Simulation summary

- MgGeN2 in R3m, -0.75% biaxial strain in the (0001) plane: mBJ calculated minimum direct band gap 1.448 eV; vs measured: MgGeN2 (Pna21): band gap = 4.28 eV (film, optical transmittance)
- Sc4In3N7 in R3m: DFT (PBE) calculated minimum direct band gap 1.400 eV
- La2AlAs3 in P-6m2, at 1.5 GPa: PBE+D3(BJ) near-Fermi-level density of states (DOS, window half-width ≈ 0.2 eV) 0.507 states/eV per atom
- trigonal Te in P3221, +1.6% uniaxial strain along [1-100], other dimensions held: SevenNet-l3i5 (machine-learned potential) (remark: without LO-TO splitting) maximum zone-center phonon frequency (no LO-TO splitting) 101 cm^-1; vs measured: unstrained Te (crystalline tellurium (helical chains), P3121): highest zone-centre phonon = 144 cm⁻¹ (Raman spectroscopy)
- TaHfC in P3m1: DFT (PBEsol) V/N 14.6 Å³ per atom
- Mo2SeTe3 in P3m1, +1.6% uniaxial strain along [0001]: GLLB-SC calculated band gap 1.10 eV
- ordered Sn0.25Si0.75C in Amm2: SevenNet-l3i5 (machine-learned potential) Hill-averaged shear modulus GH 113.0 GPa, E_Hill 282.9 GPa
- PbSi9 in I-4, +3.6% shear strain between [110] and [001]: WC (remark: doubtful: the gap is so narrow that the bands may be inverted) hole effective mass (harmonic mean over directions) 0.213 m_0
- Au2As2S3TeSe2 in Cm: DFT (PBE) crystallographic density Dx 5.534 g/cc, mean NN distance 2.405 Å, cell parameter a 10.36 Å, lattice parameter b 8.096 Å, unit-cell parameter c 8.363 Å, conventional unit cell angle β 127.6 °
- CdZn5S3Se3 in Cm, -1.5% biaxial strain in the (001) plane, other dimensions held: SevenNet-0 (machine-learned potential) total energy per atom referenced to zero strain 4.425 meV atom⁻¹, avg. in-plane stress (+ = tension) -2.132 GPa
- Ge4SeS3 in Pm-3m: DFT (PBEsol) crystallographic density Dx 4.925 g/cc, mean NN distance 2.697 Å, cell parameter a 5.395 Å, ⟨dNN⟩ (Ge site, 6-fold coordination) 2.697 Å
- InVP2Br2 in P-6m2: MACE-MPA-0 (machine-learned potential) (remark: doubtful: it includes the strain energy of another functional's geometry) formation enthalpy -0.32 eV atom⁻¹